| crystal | space group | case | method | remark | result | observed |
|---|---|---|---|---|---|---|
| calcium ruthenium iron phosphide (CaRuFeP2) | I-4m2 | Se_P, 1 in every 10 substituted | v2-sregTM | - | density of states within about 0.4 eV of the Fermi level 0.438 states/eV per atom | - |
| Zr-Au-In compound ZrAuIn | P6_3/mmc | (11-20) surface plane, d_slab = 7.2 Å | HSE06 | doubtful: it includes the strain energy of another functional's geometry | surface energy 1.4 J/m² | - |
| Pd-Ni-Au compound Pd2NiAu | P4/mmm | Hg_Au, 1 in every 8 substituted | r2SCAN-L | doubtful: the average over energy may be far from the value at the Fermi level itself, and can even change the other way | spin polarisation near the Fermi level -55.92 % | - |
| Au3GeSb | P-1 | - | PBEsol | - | lattice constant a 4.454 Å; lattice constant b 6.771 Å; lattice constant c 7.589 Å; density 12.41 g/cm³; mean distance to the nearest neighbour 2.635 Å; shortest distance between two atoms 2.525 Å | - |
| CaRuO3 | R-3c | - | SevenNet-l3i5 (machine-learned potential) | without LO-TO splitting | highest zone-center phonon 566 cm⁻¹ | - |
| ordered In0.5Ga0.375Al0.125Se | P-42m | V_Se (q = 0) (next to 1 Al and 1 Ga), 32 atoms/cell | OFR2 | - | density of states within about 0.4 eV of the Fermi level 0.158 states/eV per atom | - |
| Hf-Mn-Ir compound HfMnIr2 | Fm-3m | (110) surface plane, d_slab = 6.7 Å | PBEsol+SOC | - | magnetic moment 1.0 μB per atom | - |
| Ti5NbRu6 | Immm | (001) surface, 6.5 Å film | HSE06 | - | work function 4.6 eV | - |
| strontium nickel hydride (SrNiH6) | R-3m | H_i (q = 0), vs. pure elements, 32 atoms/cell | TPSS | doubtful: it includes the strain energy of another functional's geometry | formation energy 1.1 eV | - |
| Cu2ZnSiS2Se2 | C2 | Cl_S, 10% Cl substitution | HSE06 | - | calculated gap between filled and empty levels 0.000 eV | - |
| lanthanum titanium trioxide (LaTiO3) | C2/m | (100) surface plane, d_slab = 13.1 Å | HSE06 | doubtful | calculated band gap 0.3 eV | bulk LaTiO3 (Pnma): band gap = 0.2 eV (300 K, optical conductivity) |
| SrMg2PtIn | I4mm | (100) surface, 10.9 Å film | LDA | doubtful: it includes the strain energy of another functional's geometry | surface energy 1.0 J/m² | - |
| RbSb | P21/c | (010) surface, 14.3 Å film | SevenNet-0 (machine-learned potential) | - | surface energy 0.2 J/m² | - |
| YMo2Si2C | P4/mmm | Y_i (q = 0), vs. pure elements, 48 atoms/cell | LDA | doubtful: it includes the strain energy of another functional's geometry | formation energy 3.3 eV | - |
| Sc4CP2 | Pbam | - | PBEsol | - | lowest optical phonon at the zone centre (negative if imaginary) 116.9 cm⁻¹ | - |
| ordered SnS0.5Te0.5 | Pmc2_1 | - | LDA | - | formation energy -0.4 eV per atom | - |